DFT results

MS2 gives Rh in Fm-3m (at 10 GPa) a cell volume per atom of 13.2 A^3/atom. Measurements on Rh (Fm-3m) at ambient pressure find a volume of 13.75 Å³/atom (diffraction).